compound & space group & system & method & atomic volume [A^3/atom] & expt. \\
\hline
cubic MgYCo$_{4}$ & F$\bar{4}$3m & - & HSEsol & 14.6 & - \\
orthorhombic Hf$_{3}$TiIr$_{4}$ & Imm2 & - & DFT-HSE06 & 16.7 & - \\
CsAgHgSe2 & I-4m2 & - & DFT-HSE06 & 29.8 & - \\
KAgPbF6 & P312 & - & AM05 & 19.7 & - \\
rhombohedral YSc$_{2}$ & R$\bar{3}$m & - & MACE-MPA-0 (machine-learned potential) & 27.2 & - \\
orthorhombic Hf$_{2}$TiSi$_{6}$ & C222 & - & AM05 & 15.1 & - \\
rhombohedral In$_{5}$N$_{2}$P$_{2}$As & R3m & - & DFT-PBEsol & 21.6 & - \\
monoclinic YScInGaN$_{4}$ & Pm & - & DFT-r2SCAN & 14.8 & - \\
triclinic HfTaSeTe$_{3}$ & P1 & - & r2SCAN+D3(BJ) & 27.5 & - \\
HfAs & P4/nmm & - & AM05 & 19.2 & - \\
monoclinic Sn$_{2}$Ge$_{2}$S$_{2}$TeSe & Pm & - & rVV10 & 26.9 & - \\
Mg2Cd4SeSTe4 & C2 & - & PET-OMAD-S (machine-learned potential) & 27.6 & - \\
BaPt3Ge2 & P6/mmm & - & DFT-PBEsol & 19.2 & - \\
orthorhombic TaAu & Cmme & P = 20 GPa & WC & 16.0 & - \\
tetragonal B$_{3}$N$_{2}$P & I$\bar{4}$m2 & +1.5% uniaxial deformation along [100] & GFN1-xTB (tight binding) & 7.9 & - \\
orthorhombic W$_{3}$Ta & Pmm2 & - & DFT-PBEsol & 16.4 & - \\
monoclinic K$_{4}$SiCN$_{4}$ & C2/m & - & PBEsol+D3(BJ) & 18.6 & - \\
trigonal Ba$_{3}$SrTaNbS$_{9}$ & P3m1 & - & DFT-PBEsol & 26.5 & - \\
monoclinic In$_{3}$GaP$_{3}$As & Pm & - & N12-SX & 24.7 & - \\
monoclinic Ba$_{2}$N$_{2}$F & C2/c & (001) in-plane biaxial strain of +1% & DFT-r2SCAN & 20.1 & - \\
tetragonal Be$_{2}$SSe & P$\bar{4}$m2 & -1.6% uniaxial deformation along [110] & DFT-PBEsol & 15.4 & - \\
RbLi2ScP2 & P-3m1 & - & MACE-MPA-0 (machine-learned potential) & 21.4 & - \\
YRhAuIn & Pmmm & - & optB88-vdW & 20.1 & - \\
orthorhombic BaS$_{2}$ & Immm & - & DFT-r2SCAN & 30.6 & BaS2 (C2/c): volume = 29.04 Å³/atom (diffraction) \\
monoclinic Zn$_{2}$HfTiN$_{4}$ & P2/m & - & DFT-PBEsol & 10.3 & - \\
tetragonal BaIn$_{2}$Ga$_{2}$ & I4/mmm & P = 6 GPa & HSEsol+SOC & 22.7 & - \\
trigonal In$_{2}$Al$_{4}$P$_{3}$Sb$_{3}$ & P3m1 & - & PET-OMAD-S (machine-learned potential) & 26.2 & - \\
trigonal Nb$_{2}$ZrTiN$_{4}$ & P3m1 & - & DFT-PBEsol & 10.5 & - \\
monoclinic Bi$_{2}$AlGaO$_{6}$ & Cm & - & DFT (LDA) & 12.2 & - \\
rhombohedral BePbSSe & R3m & - & PET-OMAD-S (machine-learned potential) & 24.3 & - \\
cotunnite HfO$_{2}$ & Pnma & (001) in-plane biaxial strain of -2.4% & DFT-HSE06 & 9.6 & unstrained HfO2 (P21/c): volume = 11.53 Å³/atom (diffraction) \\
trigonal In$_{4}$P$_{2}$AsSb & P3m1 & - & WC & 28.7 & - \\